formula  symmetry  case  experiment  theory  remark  result
barium lead tin oxide (BaPbSn₂O₆)  I-42m, tetragonal  -  -  GGA-PBE  -  ρ_calc 7.835 g/cm³; mean nearest-neighbor separation 2.223 Å; lattice parameter a 5.846 Å; cell parameter along the c axis 8.410 Å; ⟨d⟩ from the Ba site to its 8 NNs 2.855 Å
gamma-Si3N4  Fd-3m  at 3 GPa  Si3N4 (γ, spinel, Fd-3m) at ambient pressure: band gap = 5.05 eV (direct)  HSE06@PBE  -  calculated direct band gap 4.806 eV
ordered GaP₀.₅As₀.₅  Pmn2₁, orthorhombic  -  -  PET-MAD-S 1.6 (machine-learned potential)  -  volume 21 Å³/atom
zinc telluride (ZnTe)  -  -  volume = 28.08 Å³/atom (diffraction)  PBEsol+U  -  volume 27 Å³/atom
lithium iron telluride (Li₂FeTe₂)  P-4m2, tetragonal  +0.5% biaxial strain in the (001) plane  -  GGA-PBE  not the ground state  volume 26 Å³/atom
Sr₂FeO₃Cl  P4/nmm, tetragonal  -1.5% uniaxial strain along [110]  -  GGA-PBEsol  -  calculated energy band gap 0.0 eV
cadmium telluride (CdTe₅)  Pmna, orthorhombic  -  -  r²SCAN  -  calculated energy band gap 0.0 eV
lithium hydride (LiH)  Fm-3m, cubic  +3% uniaxial strain along [110], other dimensions held  -  LDA  -  calculated direct band gap 2.635 eV
strontium titanium oxide (SrTiO₃)  Amm2, orthorhombic  -  SrTiO3 (Pm-3m): formation enthalpy = -400.9 kcal/mol, or -3.477 eV/atom (298 K)  LDA  doubtful  formation energy -3.7 eV/atom
magnesium thallium indium hydride (Mg₂TlInH₆)  P4/mmm, tetragonal  -  -  HSE06@PBE  -  calculated direct band gap 2.590 eV
ZrTi  P-3m1  -  -  EAM (force field)  -  volume 21 Å³/atom
copper chromium oxide (CuCrO₂)  C2/m, monoclinic  -  CuCrO2 (R-3m): band gap = 3.2 eV  AM05  -  calculated energy band gap 1.1 eV